Calculated properties

We ran PET-OMat-S (machine-learned potential) on HfAg5 (space group F-43m) (at 10 GPa) and found that its volume is 17.2 Å³/atom.

When Fe1 Pd6 Pt1 (space group P4/mmm) (with the lattice vectors of FePtNi₆) is calculated with BLYP, the net moment is 0.52 μB/atom.

When Pd1 Si2 Ti1 (space group Pmc2₁) (+1% (100) biaxial strain) is calculated with DFT (PBEsol), the density of states within about 0.2 eV of the Fermi level is 0.424 states/eV per atom, the energy relative to the unstrained cell is 1.137 meV/atom and the mean in-plane stress, positive in tension is 1.504 GPa.

When vacancy-ordered double perovskite Cs₂SnCl₆ (-1.2% (001) biaxial strain) is calculated with DFT (PBEsol) (remark: doubtful), the hole mass (harmonic mean over directions) is 1.592 m_e.

We ran PBE+D3(BJ) on CaF2 (space group Fm-3m) (+0.5% uniaxial strain along [001]) and found that its volume is 13.7 Å³/atom. As measured, unstrained CaF2 (Fm-3m) has a volume of 13.59 Å³/atom (diffraction).

We ran PBE+D3(BJ) on CdI2-type MgI₂ (+1.2% (0001) biaxial strain) and found that its mean electron mass is 0.48 m_e.

We ran rev-vdW-DF2 on Al1 Ga2 Lu1 S6 (space group R3) (+4.5% (0001) biaxial strain) and found that its mean electron mass is 0.17 m_e.

We ran hybrid DFT (HSE06) on a sheet of Ge2AsP and found that its calculated band gap is 2.18 eV.

When Sc2InN3 (space group P-3m1) (+2.4% shear strain between [0001] and [1-100]) is calculated with DFT (PBE), the mean distance to the nearest neighbour is 2.258 Å, the shortest distance from N to its first shell of neighbours is 2.231 Å and the longest distance from N to its first shell of neighbours is 2.353 Å.

When Ba2SbI (space group P3m1) (on the lattice of Pb2SbI) is calculated with DFT (PBEsol), the mean distance to the nearest neighbour is 3.178 Å and the mean distance from the Ba site to its first shell of neighbours is 3.231 Å.

We ran DFT (PBE) on Co1 Sc1 Te1 (space group P4̄3m) (remark: doubtful: it includes the strain energy of another functional's geometry) and found that its energy relative to the F-43m order is 502.9 meV/atom.

We ran DFT (PBEsol) on N2 Pb2 Zn1 (space group I4/mmm) (at 2.5 GPa) and found that its volume is 17.2 Å³/atom.